Calculated properties

ZrHfSe4 (C2/m, monoclinic), sheet, 2-layer by GLLB-SC => computed smallest direct gap 0.994 eV
LiInS2 (R3m), (11-20) surface, 3.8 Å film by PBEsol => computed smallest direct gap 3.212 eV [experimental value: bulk LiInS2 (orthorhombic, Pna21): band gap 3.57 eV]
zinc-blende aluminum phosphide (F-43m, cubic) by HSE06 => computed smallest direct gap 4.027 eV [experimental value: smallest direct gap 3.62 eV (zincblende, 300 K, excitonic gap, photoluminescence)]
sodium telluride (111) (Fm-3m, cubic), film thickness 12.3 Å by r2SCAN => computed smallest direct gap 2.873 eV
ZnCdTe2 (11-20) (P3m1, trigonal), film thickness 8.8 Å by PBEsol => computed smallest direct gap 1.822 eV
Cd2SSe (11-20) (P3m1, trigonal), film thickness 6.3 Å by LDA => computed smallest direct gap 1.826 eV
hydrophilite (calcium chloride), (010) slab, film thickness 16.2 Å by HSE06@PBE => computed smallest direct gap 6.911 eV [experimental value: bulk CaCl2 (Pnnm): band gap 10.5 eV (single crystal, XPS and quantum yield)]
B3 magnesium selenide by PBE => computed smallest direct gap 2.488 eV [experimental value: band gap 4.05 eV (zinc blende, 300 K)]
orthorhombic BaCl2 (Pnma), (010) surface, 4.7 Å film by HSE06@PBE => computed smallest direct gap 7.149 eV
1T-platinum diselenide (P-3m1, trigonal), sheet, 2-layer by rev-vdW-DF2 => computed smallest direct gap 0.877 eV
Al2Ga2P3As (010) (Cm, monoclinic), film thickness 7.8 Å by PBE => computed smallest direct gap 1.866 eV
α-thorium silicate (110), film thickness 10.1 Å by PBEsol => computed smallest direct gap 4.238 eV
zinc silicon nitride (11-20) (R3m, rhombohedral), film thickness 7.6 Å by HSE06@PBE => computed smallest direct gap 2.483 eV
CdI2-type magnesium iodide, sheet, 1L by HSE06@PBE => computed smallest direct gap 5.058 eV
ScHO2 (Cmc21, orthorhombic), sheet, 1L by optB88-vdW => computed smallest direct gap 4.490 eV
rock-salt BaTe (Fm-3m), (110) surface, 17.5 Å film by HSE06@PBE => computed smallest direct gap 2.033 eV
platinum disulfide (P-3m1, trigonal), sheet, 3-layer by HSE03 => computed smallest direct gap 1.597 eV
Bi2Te2S (R3m, rhombohedral), sheet, 2-layer by HSE06@PBE => computed smallest direct gap 0.961 eV [experimental value: bulk Bi2Te2S (R-3m): band gap 0.22 eV (polycrystal, from the Seebeck coefficient against temperature)]
germanium diiodide (R-3m, rhombohedral), sheet, 1L by rev-vdW-DF2 => computed smallest direct gap 2.509 eV [experimental value: bulk GeI2 (P-3m1): band gap 2.59 eV (optical measurement)]
SnGeS3 (P21/c, monoclinic) by PBEsol => computed smallest direct gap 1.526 eV [experimental value: band gap 2.23 eV]
Al2GaInN4 (P3m1, trigonal) by PBE => computed smallest direct gap 1.036 eV
Al2Ga3P2As3 (R3m, rhombohedral) by PBE => computed smallest direct gap 0.919 eV
FeOCl-type hafnium nitride chloride, sheet, 1L by HSE03 => computed smallest direct gap 3.059 eV [experimental value: bulk HfNCl (R-3m): smallest direct gap 4.0 eV (powder, optical spectroscopy)]
Bi2Sb2SeTe5 (Pm, monoclinic) by r2SCAN+D3(BJ) => computed smallest direct gap 0.527 eV
stannous fluoride (111) (Fm-3m, cubic), film thickness 6.7 Å by HSE06@PBE => computed smallest direct gap 5.150 eV
brucite (MgH2O2), sheet, 1L by PBE+rVV10L => computed smallest direct gap 3.224 eV
Mo2S3Te (P21/m), sheet, 2 layers by vdW-DF-cx => computed smallest direct gap 1.280 eV
monoclinic GaInO3 (100) (C2/m, monoclinic), film thickness 6.5 Å by PBE => computed smallest direct gap 1.879 eV [experimental value: bulk GaInO3 (β-Ga2O3 type, C2/m): band gap 3.3 eV (approximate)]
zinc zirconate (11-20) (R3c, rhombohedral), film thickness 5.3 Å by PBEsol => computed smallest direct gap 2.972 eV
MoWS2Se2 (Pm, monoclinic) by PBE+D3(BJ) => computed smallest direct gap 1.235 eV [experimental value: MoWS2Se2 (alloy, P63/mmc): optical gap 1.74 eV (nanostructure, UV-Vis absorbance)]
NaSi2N3 (Cmc21), (110) surface, 14.3 Å film by HSE06@PBE => computed smallest direct gap 4.504 eV
Al4InP3As2 (100) (Imm2, orthorhombic), film thickness 6.0 Å by r2SCAN => computed smallest direct gap 0.836 eV